| Compound | Space group | Case | Functional | Atomic volume [Å3/atom] | experiment |
|---|---|---|---|---|---|
| AgAu2Cu9 | P-3m1 | - | DFT (r2SCAN) | 13 | - |
| Ta3NbNi2 | Fmm2 | - | DFT (r2SCAN) | 15 | - |
| Ca₂PdZnP₂ | P6̄m2, hexagonal | - | rVV10 | 21 | - |
| CrB4 | Immm | +0.8% biaxial strain in the (001) plane | DFT-PBEsol | 7 | unstrained CrB4 (Immm): volume 7.45 Å³/atom (diffraction) |
| ordered Mg₀.₅Zn₀.₅O | P4/nmm, tetragonal | - | SevenNet-0 (machine-learned potential) | 10 | - |
| SnSi9 | R3m | - | DFT-PBEsol | 21 | - |
| ordered In₀.₈Al₀.₂P₀.₂As₀.₈ | R3m, rhombohedral | -2% uniaxial strain parallel to [112̄0] | DFT-PBEsol | 26 | - |
| HfZrCoNi | Amm2 | - | PET-OMat-S (machine-learned potential) | 16 | - |